According to DD-r2SCANH, Ca1 Ge1 Se1 Te1 in P2/m, no. 10 has a calculated band gap of 1.97 eV.

According to SCAN+rVV10, In2 Pd1 Zn3 Zr2 in P-4m2, no. 115 has a calculated band gap of 0.00 eV.

At the HSE12 level, Sn1 Ta1 Ti2 in Fm-3m, no. 225 shows a calculated band gap of 0.00 eV.

According to HSE06+D3(BJ), S2 Se4 Ti3 in P3m1, no. 156 has a calculated band gap of 0.00 eV.

At the DD-r2SCANH level, Ag1 O4 Sb1 Zn1 in I-4, no. 82 shows a calculated band gap of 3.42 eV.

At the LDA level, B1 P1 S4 in I222, no. 23 shows a calculated band gap of 1.80 eV. In the lab, B1 P1 S4 (alloy, Ibam) shows a band gap of 3.3 eV (UV-vis-NIR spectroscopy).

According to B3PW91, Al1 As3 Ga2 in P6_3mc, no. 186 has a calculated band gap of 1.96 eV.

At the DD-r2SCANH level, Cs2 Se3 Sn1 in Cmcm, no. 63 shows a calculated band gap of 2.19 eV.

At the rMS-RPBEl level, Te2 Zr1 in P6_3mc, no. 186 (using the TiTe2 cell parameters) shows a calculated band gap of 0.00 eV.

At the PBEsol+SOC level, Ag1 Ni5 in P4/mmm, no. 123 shows a calculated band gap of 0.00 eV.

According to HSE06, Cd2 Pb2 S1 Se3 in Pm, no. 6 has a calculated band gap of 1.04 eV.

According to evGW@r2SCAN, O4 Pb1 Si1 in P-42_1m, no. 113 (using the SnSiO4 cell parameters) has a calculated band gap of 2.71 eV.

At the r2SCAN+SOC level, Au1 C2 Hf4 P1 in P-6m2, no. 187 shows a calculated band gap of 0.00 eV.

At the SCAN+rVV10 level, Ca1 Sc1 Se2 in P4/mmm, no. 123 shows a calculated band gap of 0.00 eV.

According to evGW0@PBEsol, MgCd2SeTe2 in Cm has a calculated band gap of 1.91 eV.

At the HISS level, Mg3 Te4 Zn1 in P-43m, no. 215 ((111)-plane biaxial strain: +4.5%) shows a calculated band gap of 2.60 eV.

According to r2SCAN, Ge2 Si1 Sn1 in P3m1, no. 156 ((0001)-plane biaxial strain: +3%) has a calculated band gap of 0.00 eV.

At the BEEF-vdW level, Nb3Se2Te4 in P3m1 shows a calculated band gap of 0.00 eV.

At the MS-B86bl level, Cd3 Pt2 in P-3m1, no. 164 shows a calculated band gap of 0.00 eV.

At the LDA (VWN) level, Nb1 Ta4 W5 in P4/mmm, no. 123 shows a calculated band gap of 0.00 eV.

At the DD-PBE0 level, Cs1 K1 Li4 Rb2 Te4 in I4mm, no. 107 (ε_biax = +1.5% in the (001) plane, all other strains zero) shows a calculated band gap of 3.62 eV.

According to HSE12s, TaMnRu2 in P4/mmm has a calculated band gap of 0.00 eV.

At the r2SCAN+D3(BJ) level, Tl2Ga2Se3Te in R3m shows a calculated band gap of 0.27 eV.

According to MVS, tetragonal HfO2 (at a pressure of 5 GPa) has a calculated band gap of 5.55 eV. In experiments on HfO2 (phase not stated) at ambient pressure, the band gap is 5.6 eV.

According to r2SCAN+D3(BJ)-ATM, Cd1 S1 Se2 Zn2 in Cm, no. 8 has a calculated band gap of 1.61 eV.

According to HSE12s+SOC, Ca1 Cd2 La1 in Fm-3m, no. 225 has a calculated band gap of 0.00 eV.

According to TASK, Al2 Cu2 Ru1 in P3m1, no. 156 has a calculated band gap of 0.00 eV.

According to HISS, Ga1 In3 Sb4 in P-4m2, no. 115 has a calculated band gap of 0.55 eV.

According to HSEsol, rock-salt ZrN in Fm-3m, no. 225 (uniaxially strained by +1.2% along [001]) has a calculated band gap of 0.00 eV. In experiments on unstrained ZrN (Fm-3m), the band gap is 0 eV (a metal, no gap).

According to r2SCAN, HfTiN2O in I4mm has a calculated band gap of 1.38 eV.

At the PBEsol+DMFT level, C1 Hf1 N3 Nb3 in I4mm, no. 107 shows a calculated band gap of 0.00 eV.

According to TPSSh, Sn3Pb3S2Se4 in C2 (+0.5% biaxial strain in the (010) plane) (remark: doubtful: the gap is so narrow that the bands may be crossed or inverted) has a calculated band gap of 0.13 eV.